* NaGaTe2 (P-4m2), +0.5% biaxial strain in the (001) plane: HLE17 lowest photon energy hν with α ≥ 10 μm⁻¹ 2.692 eV, spectral reflectance at 589 nm 21.27 %, real part of the complex refractive index at 589 nm 2.705, extinction coefficient at 589 nm 0.125, real part of the complex refractive index at 193 nm 2.227, extinction coefficient at 193 nm 1.556
* MnFe2In (P4/mmm): DFT-PBEsol elastic stiffness constant C12 152.9 GPa, elastic stiffness constant C13 92.83 GPa, elastic stiffness constant C33 169.7 GPa, elastic stiffness constant C44 90.93 GPa, maximum local spin moment 2.935 μB, magnetocrystalline anisotropy energy E_MCA (positive favors an easy axis) -0.187 meV per atom
* monoclinic niobium tungsten sulfide (NbW2S6) (Cm): rev-vdW-DF2 formation enthalpy -1.05 eV per atom
* orthorhombic intermetallic Sc2MnCuIn4 (Amm2): PBEsol+DMFT max. long-lived d moment (PM state) 2.852 μB, highest instantaneous on-site magnetic moment of the d electrons 3.155 μB
* trigonal InGa5P2Bi4 (P3m1): MACE-MPA-0 (machine-learned potential) formation enthalpy -0.03 eV per atom
* L12 Fe3Ga, -1% uniaxial strain along [110]: DFT-r2SCAN density of states within about 0.2 eV of the Fermi energy 0.389 states/eV per atom, mean carrier speed at the Fermi energy 3.602 10⁵ m/s, spin polarization around the Fermi energy -42.89 %, maximum local spin moment 2.590 μB, E_strain 0.612 meV per atom, applied uniaxial stress (σ > 0 for tension) -1.796 GPa [measured: unstrained Fe3Ga (Fm-3m): ordered moment = 2.5 μB (for Fe)]
* tetragonal copper thallium telluride (CuTlTe2) (I-42d): DFT (LDA) V/N 30.4 Å³/atom
* tetragonal strontium zirconium platinum antimonide (Sr2ZrPt3Sb4) (P-4m2): DFT-HSE06 calculated bandgap energy 0.00 eV